DFT results

PBE predicts that trigonal Al4ZrC4 (space group P-3m1) (at a pressure of 8 GPa) has a volume per atom of 11.4 Å³/atom.

optB88-vdW predicts that orthorhombic ordered Hf0.2Ti0.8N (space group Immm) has a volume per atom of 10.1 Å³/atom.

PBE predicts that CaWO4 (space group I41/a) (-2% biaxial strain in the (001) plane) has a volume per atom of 13.1 Å³/atom. In experiments on unstrained CaWO4 (I41/a), the volume is 13.03 Å³/atom (diffraction).

PBE+U predicts that trigonal LiCdFeF6 (space group P-31c) has a volume per atom of 12.7 Å³/atom.